First-principles data

- Al₂Ga₂PSb₃ [Pmm2]: DFT-HSE06 theoretical smallest direct gap 0.924 eV
- Br₅ClSn₂Sr [Cm]: DFT-PBEsol theoretical smallest direct gap 2.563 eV
- K₂Se₄TaTl [I4̄2m], ε_biax = -2.4% in the (001) plane: DFT-r2SCAN theoretical smallest direct gap 2.350 eV
- GaIn₃SSe₃ [Cm], uniaxial strain ε = +1% along [001]: rVV10 (remark: doubtful: the gap is so narrow that the bands may be crossed or inverted) theoretical smallest direct gap 0.178 eV
- FrK2F3 [P-3m1], +1.2% uniaxial strain along [0001]: DD-RSH-CAM (remark: doubtful: the differences between the cells may be largely numerical noise or rounding) theoretical smallest direct gap 11.02 eV
- HgSe₄SiTl₂ [I4̄2m], +2.4% shear, axes [110] and [001]: DFT-HSE06 theoretical smallest direct gap 1.472 eV, energy relative to the unstrained cell 0.313 meV/atom, shear stress 0.159 GPa
- Al₃GaN₃P [Amm2], uniaxial strain ε = -0.5% along [010]: r2SCANh theoretical smallest direct gap 0.499 eV
- LiTe₂Y [P3̄m1]: DFT-HSE06 theoretical smallest direct gap 2.505 eV
- KSnFI2 [P21/m]: r2SCAN+rVV10 theoretical smallest direct gap 2.914 eV
- Na2PbI4 [Cmmm], +2.4% biaxial strain in the (001) plane, other dimensions held: DFT-HSE06 theoretical smallest direct gap 3.841 eV
- ordered AlAs₀.₂Sb₀.₈ [R3m], at p = 1.5 GPa: optB88-vdW theoretical smallest direct gap 0.592 eV
- MgPbSe₂ [R3m]: r2SCAN+rVV10 theoretical smallest direct gap 2.305 eV
- ScGaN2 [P4/nmm], on the lattice of ScAlN2: DFT-r2SCAN theoretical smallest direct gap 0.744 eV
- AlGa₅P₄Sb₂ [Pmm2], ε_biax = +1.5% in the (001) plane: MS1 theoretical smallest direct gap 0.699 eV
- rhombohedral KNbO3 [R3m]: DFT-r2SCAN theoretical smallest direct gap 3.469 eV
- Cd₂HgMg₂Te₅ [R3m], ε_biax = -3.6% in the (0001) plane: DFT-HSE06 theoretical smallest direct gap 1.340 eV, energy relative to the unstrained cell 21.02 meV/atom, mean in-plane stress, positive in tension -2.756 GPa
- AsB₄PSb₂ [I4̄2m]: HSE12 theoretical smallest direct gap 1.581 eV
- In2Al2AsSb3 [Pmm2]: DFT (LDA) theoretical smallest direct gap 0.412 eV
- Br₄Li₂Mg [Cmmm]: vdW-DF3-opt1 theoretical smallest direct gap 4.519 eV
- CdZnTe2 [Pmc21], +3% shear strain between [100] and [001]: DFT-PBEsol theoretical smallest direct gap 0.850 eV
- NaLiAu2F8 [C2/m], +1.2% biaxial strain in the (001) plane: PBE0 theoretical smallest direct gap 5.356 eV, energy relative to the unstrained cell 0.829 meV/atom, mean in-plane stress, positive in tension 0.728 GPa
- AlN₄ScY₂ [Pmmm]: DFT-r2SCAN theoretical smallest direct gap 0.815 eV
- HfSn3O8 [Pmmm]: DFT (LDA) theoretical smallest direct gap 1.340 eV
- AlAsO₄ [F4̄3m]: OFR2 theoretical smallest direct gap 3.971 eV
- orthorhombic BaSi₂, (010) plane strained biaxially by +1.6%, remaining dimensions unchanged: DFT-HSE06 theoretical smallest direct gap 1.563 eV; vs measured: BaSi2 (Pnma): smallest direct gap = 1.39 eV (film, 500 nm, 295 K, direct absorption edge from photocurrent spectrum)
- AlO₄Ta [F4̄3m]: DFT-PBEsol theoretical smallest direct gap 5.044 eV
- ordered Sn₀.₂₅Si₀.₇₅O₂ [Pmmm]: MS-B86bl theoretical smallest direct gap 3.358 eV
- BeCdGe₂P₄ [I4̄]: DFT-HSE06 theoretical smallest direct gap 2.043 eV
- anticotunnite Li₂O, uniaxial strain ε = +1.6% along [100]: DFT-HSE06 theoretical smallest direct gap 7.528 eV, energy relative to the unstrained cell 1.035 meV/atom, uniaxial stress, positive in tension 2.791 GPa
- HfZrN2O [I4mm]: HSE12 theoretical smallest direct gap 3.561 eV
- ordered Mg₀.₈Zn₀.₂Se [R3m]: BLYP theoretical smallest direct gap 1.754 eV
- Be₃Cd₃SeTe₅ [P3m1]: HSE12 theoretical smallest direct gap 1.825 eV